| formula | symmetry | case | observed | method | remark | result |
|---|---|---|---|---|---|---|
| 4H-silicon carbide | No. 186 | H_i center, 4H polytype, charge +1, no free-carrier scattering, 1e20 defects/cm³, averaged over directions | - | PBEsol (partly with r²SCAN force constants) + T-matrix and Boltzmann transport | the same calculation in r2SCAN missed its lab check on dopants that give free carriers; the defect's scattering is probably a little low; rough, as an atom is too loosely held to be harmonic; rough, as it relaxed to another structure than r2SCAN's; that move may be an artifact of one k-point; rough, as its distortion may be an artifact of one k-point | lattice thermal conductivity at 300 K with a boundary scattering length of 20 nm 26.8 W m-1 K-1; lattice thermal conductivity at 300 K with a boundary scattering length of 100 nm 64.3 W m-1 K-1; lattice thermal conductivity at 300 K with a boundary scattering length of 1000 nm 143 W m-1 K-1 |
| hydroxylated monoclinic ZrO2(-111) facet bearing 4.5 bridging OH groups per square nanometer | - | reaction O-H* + MoO2Cl2 → O-MoO2Cl* + HCl at a full inhibitor layer of butylphosphonic acid (bound by BuPO3H2 + OH* → PC4H10O3* + H2O; 4.5 per nm²), less one molecule per cell,, 1.33 nm² cell | - | r²SCAN+rVV10 | not checked against measurements; the reference layer relaxed to a lower form | overall reaction energy, separated reactants to separated products 0.36 eV |
| O⁺ production in the gas phase through e⁻ + IO → O⁺ + I + 2e⁻ | - | - | - | CCSD(T)//ωB97X-D3(BJ) | not checked against measurements | E_th (thermochemical, 0 K) 15.73 eV |
| N on O's site in amorphous In-Ga-Zn oxide (In:Ga:Zn = 1:1:2) | - | at an O site originally bonded to Ga at 1.83 Å, Zn at 1.95 Å, Zn at 1.97 Å, Zn at 2.05 Å | - | r2SCAN | a learned potential made the glass; not checked against measurements, and a related check on crystals missed; a single hole may be bound too weakly; one site in one model; the holes would rather be in the valence band | effective two-electron correlation energy (U_eff) 0.64 eV |
| an extra Ca atom in organosilicate glass (SiCOH) with CH2 as a quarter of its bridges | - | charge +1, mean over cells' lowest sites | - | r2SCAN | the glass is a bond-switching model | Bader partial charge of calcium 1.18 e; total spin moment of the cell 1 μB |
| N2 adsorbed on Co/Si-terminated CoSi2(110) | - | - | - | RPBE//rev-vdW-DF2 | the same calculation in rev-vdW-DF2 missed its lab check | ΔE_ads (negative for stable adsorption) -0.30 eV; energy of formation from NH3(g) and H2(g) 1.31 eV |
| H3PO4-mediated Si–O bond hydrolysis in SiF3–OSiH3 (SiO2 cluster model) in water | - | 3 further explicit waters, etchant at 1 mol/L, associative path | - | PBE0-D3(BJ)/SMD//B3LYP-D4 | this method missed its lab check | ΔG of the reactant complex vs. separated reactants (25 °C) 22.0 kJ mol⁻¹; Gibbs free energy of the first transition state (Si-O bond formation) relative to the separated reactants at 25 °C 41.1 kJ mol⁻¹; G(first intermediate, adduct) − G(separated reactants) at 25 °C 17.6 kJ mol⁻¹; Gibbs free energy change from the separated reactants to the second intermediate, an adduct, at 25 °C 26.0 kJ mol⁻¹; relative free energy ΔG of the adduct INT3 at 25 °C with the separated reactants as reference 27.5 kJ mol⁻¹; G_rel of the 4th TS (Si–O bond-breaking step, 25 °C, separated reactants as reference) 47.2 kJ mol⁻¹ |
| Br(ads) on TiN(100), N/Ti-terminated | - | - | - | r²SCAN+rVV10//rev-vdW-DF2 | the same calculation in rev-vdW-DF2 missed its lab check on binding energies | harmonic Gibbs free energy of adsorption at 10 Pa and 200 °C -2.79 eV; harmonic Gibbs free energy of adsorption at 10 Pa and 300 °C -2.60 eV; harmonic Gibbs free energy of adsorption at 10 Pa and 400 °C -2.40 eV |
| H-terminated Si(100)-(2×1), one H per dimer atom | - | etch step (*Ge)(*Si)(*SiH)SiF + HF(g) → (*Ge)(*Si)SiF2 + *SiH2 (HF breaking the Si-Si dimer bond; Ge in place of one of the site's Si neighbours), 1.18 nm² cell | - | RPBE//r²SCAN+rVV10 | r2SCAN+rVV10 missed its lab check on barriers | ΔE‡ relative to the adsorbed state 1.48 eV; transition state energy with respect to the separated reactants 1.42 eV; E_a,rev 2.39 eV |
| Si-N bond breaking by acid hydrolysis (H3O⁺ in water, Si3N4 cluster model Si(NH2)3-NHSi(OH)3) | - | 3 further explicit waters, etchant at 1 mol/L, associative path | - | PBE0-D3(BJ)/SMD//B3LYP-D4 | this method missed its lab check; probably overstates the barrier, as another protonated group would leave first; ωB97M-V's Si-N barriers are far below those from measured etch rates | ΔG‡(25 °C, largest rise from reactants or any earlier minimum) 62.2 kJ mol⁻¹; base-10 logarithm of the per-bond Eyring rate in s⁻¹ at 25 °C and an etchant concentration of 1 mol L⁻¹ 1.9 |
| cation-codoped polar orthorhombic HfO2 containing Y (6.25% of cation sites) and Nb (6.25% of cation sites) | - | (001) film at +2% biaxial strain, one quasi-random Hf28Y2Nb2O64 cell | - | LDA | not checked against measurements | ε_r^S (static, mean) 24.4; ε_zz^S (static, z along the film normal) 23.7; direction-averaged optical permittivity 5.24; static relative permittivity ε_r along the long axis a at constant strain 21.4; low-frequency dielectric constant along [010], clamped cell 28.2; ε_c at fixed strain (static, polar axis) 23.7 |
| Si(NCO)4 adsorbed on hydroxylated α-cristobalite SiO2(101) with 4.9 single Si–OH groups per nm² | - | coverage 0.61 per nm², intact | - | r²SCAN+rVV10 | - | surface deformation energy 0.28 eV; adsorbate contribution to the deformation energy 0.03 eV; interaction energy between the distorted adsorbate and distorted surface -1.19 eV; non-local van der Waals contribution to the adsorption energy -0.39 eV |
| HNMe2 adsorbed on bare θ-TaN(0001), ending in Ta | - | coverage 1.12 per nm², intact | - | vdW-DF2 | the same calculation in r2SCAN+rVV10 missed its lab check; the surface is metastable, as it has a lower form | binding energy to the surface (negative if bound) -1.07 eV |
| a-HfO2/a-In3GaZn2O8 stack | - | Hf atom (bonded to 5 O at 1.93 to 2.11 Å; 4.5 Å from the defect's centre; 1.5 Å into the amorphous HfO2 from the interface) at an O vacancy with added H (charge +1; 0.4 Å into the amorphous HfO2 from the interface) in a stack | - | HSE06 | one small model of the interface; atoms move off their sites; the passivant doesn't stay bonded at the defect | IAO-derived net atomic charge q(Hf) in the ground state 1.46 e |
| Zr3Al | Pm-3m | - | a = 4.392 Å (diffraction) | PBEsol | - | lattice parameter a 4.329 angstrom |
| a-InGaZnO4 obtained at a quenching rate of 270 K ps⁻¹ | - | O atom (bonded to 3 In and 1 Zn; 3.60 Å from the defect) at an O vacancy holding one H (charge +1; as H on metal; the missing O was bonded to 2 In and 2 Zn; nearest metals Zn at 1.7 Å, Zn at 2.0 Å, In at 2.1 Å, In at 3.0 Å and In at 3.5 Å) | - | r2SCAN | such values missed their lab check; a learned potential made the glass | ¹⁷O quadrupolar coupling constant C_Q 3.42 MHz; electric field gradient asymmetry parameter 0.86 |
| an isolated pair of neutral Be and Ti atoms | - | lowest electronic state found, head-on collision, by centre-of-mass energy | - | scalar-relativistic LDA | not checked against measurements | internuclear separation at closest approach for E = 1000 eV 0.2828 angstrom; internuclear separation at closest approach for E = 3000 eV 0.1626 angstrom |
| Au adatom on free-standing 1H-WSe2 monolayer with a WSe_6 vacancy, one W removed with all six nearest Se | - | where it lands | - | r²SCAN+rVV10 | - | Bader partial charge of gold -0.60 e; Hirshfeld spin moment of Au 0.18 μB; total spin moment of the cell 5 μB; shortest Au-W distance 3.08 angstrom |
| (010) surface of NiSi (indexed in Pnma with b as the shortest axis), initially clean, following adsorption of 3.5 iodine atoms per nm² | - | 1.13 nm² cell | - | r²SCAN+rVV10 | a rebuilt layer, which a real surface needn't reach; the starting surface has a lower form | total number of ruptured back bonds in the cell 2 |
| gas-phase dissociative ionization e⁻ + TaCl5(SMe2) → TaCl4(SMe2)⁺ + Cl + 2 e⁻ | - | - | - | ωB97M-V//ωB97X-D3(BJ) | not checked against measurements | E_th (thermochemical, 0 K) 10.27 eV |
| bcc V(110)/fcc Cu(111) interface | - | listed from the bottom up, matched at 5:6 surface cells, strained by up to 1.9%, each crystal's close-packed rows turned from the last one's by 19° | - | r²SCAN + Landauer transport | this method missed its lab check; an idealized interface; may not be converged; its magnetic state is unsure | areal resistance 1.07 fΩ m²; mean electron reflectance for upward incidence from the lower V 66.8 %; mean electron reflection probability for incidence from the upper Cu 50.8 %; Landauer conductance divided by cross-sectional area 0.5486 ×10¹⁵ S/m² |
| O dangling bond (back-bonded to two Al atoms) with added H near the amorphous Al2O3/monolayer MoS2 interface | - | 1.7 Å into the amorphous Al2O3 from interface 1 | - | r²SCAN+rVV10 | one site in one model; this method missed its lab check | O–H bond length in charge state 0 0.962 angstrom; harmonic O-H stretch frequency at charge 0 3806 cm-1; anharmonic O-H stretch wavenumber, charge state 0 3632 cm-1; harmonic O-D stretch wavenumber at charge state 0 2771 cm-1; anharmonic O-D LVM wavenumber, q = 0 2678 cm-1 |
| CH2N/Mo3Si(110) (Si-terminated) | - | - | - | rev-vdW-DF2 | - | shortest adsorbate-to-substrate C–Mo bond distance 2.25 angstrom; shortest adsorbate-to-substrate N–Si bond distance 1.77 angstrom; shortest adsorbate-to-substrate N–Mo bond distance 2.18 angstrom; largest C-H bond length inside the adsorbate 1.10 angstrom; C–N bond length in the adsorbate 1.39 angstrom |
| wurtzite gallium nitride | No. 186 | F_N-V_Ga associate, net spin 2 μB at charge +1 and 1 μB at charge 0 | - | r2SCAN | the spin is unsure; such energies were too low in their lab check | photon energy of vertical emission on electron capture at charge +1, if radiative 1.34 eV; vertical photoionization energy for electron emission from charge state 0 2.08 eV; classical (Franck-Condon) emission energy for radiative hole capture at charge 0 0.29 eV; vertical hole photoionization energy of the defect in charge state +1 1.02 eV |
| SiN(CH3)2 on Co/Si-terminated CoSi(100) | - | - | - | rev-vdW-DF2 | - | Bader charge on the adsorbate (net) 0.10 e; ΔΦ upon adsorption (1 adsorbate per 1.17 nm²) -0.46 eV; highest harmonic wavenumber of the adsorbate 3005 cm-1 |
| CHNH* -> CNH* + H* on γ-TiAl(110) with Al termination | - | - | - | optB88-vdW//rev-vdW-DF2 | not checked against measurements | ΔE_rxn (species adsorbed separately) -0.34 eV |
| pristine Pt(111) | - | Mo atom (in MoO2; bonded to 2 O, and to 4 Pt of the surface) of the adsorbed product of the step MoO2Cl* → MoO2* + Cl* (earlier: MoO2Cl2 dissociates at its bond to Cl), coverage 0.94 per nm² | - | r²SCAN on r²SCAN+rVV10 geometries | the program warned about the relaxation's electronic state; the product may have lower forms | ground-state partial charge on Mo from Bader analysis 2.11 e; Bader charge on core-ionised Mo, counting the hole's positive charge 1.66 e; Bader electrons gained by the adsorbate upon core-hole creation (overestimates the charge transfer) 1.19 |
| the reaction MoOF4* → MoOF3* + F* on Mo(110) | - | - | - | RPBE//rev-vdW-DF2 | it probably has a faster way to split | activation energy from the adsorbed reactant 0.37 eV; energy of the activated complex relative to the reactant in the gas phase -1.64 eV |
| substrate-free MoS2 monolayer with sulfur vacancies on 1/16 of its top-face S sites and adsorbed H2S | - | coverage 0.72 per nm², intact | - | rev-vdW-DF2//r²SCAN+rVV10 | not checked against measurements | binding energy to the surface (negative if bound) -0.22 eV |
| perovskite SrTiO3 with 1 Hf for Ti in 8 formula units | - | stress-free | - | r²SCAN+rVV10 | not checked against measurements | energy with respect to 0.875 SrTiO3 + 0.125 SrHfO3 in their perovskite phases 37.5 meV per formula unit |
| ZnO | P63mc | I1 stacking fault on (0001), with 10×10²⁰ free holes per cm³ | - | LDA on r²SCAN geometries | not checked against measurements | planar fault energy 25.5 mJ/m² |
| otherwise H-terminated Si(110) | - | reaction Cl* + H* → HCl(g) (recombinative desorption) at two bonded surface atoms (Si-Cl and Ge-H), 1.25 nm² cell | - | RPBE//r²SCAN+rVV10 | r2SCAN+rVV10 missed its lab check on barriers | activation energy E_a 2.16 eV; backward barrier from the adsorbed products 0.10 eV; effective energy barrier including the desorption step (largest climb from any state to any later state) 2.16 eV |